First-principles data

Task: estimate the GW (G₀W₀@PBE) result for AlInO3 (P63/mmc).
Answer: theoretical E_gap 4.08 eV

Q: What does DFT (PBEsol) give for CCrMoN (P3m1) (+2% biaxial strain parallel to (0001))?
A: The theoretical E_gap is 0.00 eV.

Q: What does DFT (PBEsol) give for BCPd4 (I422) (in the unit cell of Ni4BC)?
A: The theoretical E_gap is 0.00 eV.

Task: estimate the HSE06@PBE result for Cl6CsRbZr (F-43m) (uniaxially strained by -0.8% along [110]).
Answer: theoretical E_gap 5.35 eV

Task: estimate the HSE06 hybrid DFT result for Cd4Se3Te (P3m1).
Answer: theoretical E_gap 0.92 eV

Task: estimate the HSE06@PBE result for W2Mo2S3Te5 (Pm) (+1.5% uniaxial strain along [100], other dimensions held).
Answer: theoretical E_gap 1.05 eV

Q: What does HSE06 hybrid DFT give for WS3 (P6/mmm)?
A: The theoretical E_gap is 0.00 eV.

Q: What does HSE06 hybrid DFT give for GeO4Si (P21) (-1.5% biaxial strain parallel to (001))?
A: The theoretical E_gap is 6.22 eV.

Q: What does HSE06@PBE give for Al6NP5 (P31m) (biaxially strained by +2.4% in the (0001) plane, cell otherwise fixed)?
A: The theoretical E_gap is 2.26 eV.

Task: estimate the r2SCAN meta-GGA result for AgK2NbS4 (Fddd).
Answer: theoretical E_gap 2.44 eV

Q: What does r2SCAN meta-GGA give for ScGaAl2O6 (R3)?
A: The theoretical E_gap is 5.39 eV.

Task: estimate the HSE03 result for O6TiY3 (P-62m) (+1% biaxial strain parallel to (0001)).
Answer: theoretical E_gap 0.00 eV

Q: What does r2SCAN meta-GGA give for AlGa2N3 (P3m1)?
A: The theoretical E_gap is 2.97 eV.
Experimentally, AlGa2N3 (alloy, P63mc) has a band gap of 4.09 eV (film, photoluminescence peak).

Q: What does DFT (PBE) give for C5HfSi5Sn (P3m1) (at a pressure of 10 GPa)?
A: The theoretical E_gap is 0.00 eV.

Task: estimate the DFT (PBEsol) result for AlGaIn2O6 (Cm) (-4.5% biaxial strain parallel to (100)).
Answer: theoretical E_gap 2.14 eV

Task: estimate the r2SCAN meta-GGA result for Hf (Im-3m) (at 2 GPa).
Answer: theoretical E_gap 0.00 eV
Experimentally, Hf (phase not stated) at ambient pressure has a band gap of 0 eV (a metal, no gap).

Q: What does HSE06@PBE give for InGa2AlO6 (R3) (-2.25% uniaxial strain along [1-100])?
A: The theoretical E_gap is 4.65 eV.

Task: estimate the HSE06@PBE result for sodium indate (R-3m) (+1.6% biaxial strain parallel to (0001)).
Answer: theoretical E_gap 3.14 eV
As measured, unstrained NaInO2 (R-3m) has a band gap of 3.9 eV (powder).

Task: estimate the DFT (PBE) result for GaP4Sc3 (Cm).
Answer: theoretical E_gap 1.35 eV

Task: estimate the HSE06 hybrid DFT result for GeSb2Sc2Se7 (P-3m1) (-1.5% biaxial strain parallel to (0001)).
Answer: theoretical E_gap 0.69 eV

Task: estimate the PW91 result for Ni5Pd3Si8 (Pm) (+1.5% biaxial strain parallel to (010)).
Answer: theoretical E_gap 0.00 eV

Task: estimate the DFT (PBEsol) result for CaAu2Si2 (I4/mmm) (on the lattice of CaNi2Si2).
Answer: theoretical E_gap 0.00 eV

Q: What does HSE06@PBE give for Ba2AlTaO6 (P4/mmm)?
A: The theoretical E_gap is 2.78 eV.

Task: estimate the DFT-LDA result for rhombohedral tetraaluminium tricarbide (R-3m) (-1.5% biaxial strain parallel to (0001)).
Answer: theoretical E_gap 1.28 eV
In experiments on unstrained Al4C3 (R-3m), the band gap is 2.3 eV (single crystal, optical absorption).

Task: estimate the DFT (PBEsol) result for Li2MgSn (P63/mmc).
Answer: theoretical E_gap 0.00 eV

Task: estimate the DFT (PBEsol) result for C3N3Nb4Ta2 (P3m1).
Answer: theoretical E_gap 0.00 eV

Q: What does SCAN give for NbSi2Ta (Pmm2) (-3% uniaxial deformation along [001], cell otherwise fixed)?
A: The theoretical E_gap is 0.00 eV.

Q: What does mBJ give for CdTe2Zn (R3m)?
A: The theoretical E_gap is 1.92 eV.

Task: estimate the LAK result for InGa3Al2N6 (R3) (+3% biaxial strain in the (0001) plane).
Answer: theoretical E_gap 2.42 eV

Q: What does PBE+rVV10L give for AgAu2CuSn2 (Immm) (uniaxially strained by -0.75% along [001])?
A: The theoretical E_gap is 0.00 eV.

Task: estimate the DFT (PBE) result for BrI2PbRb (P4/mmm).
Answer: theoretical E_gap 0.99 eV

Q: What does DFT (PBE) give for LuN2 (Fm-3m)?
A: The theoretical E_gap is 0.00 eV.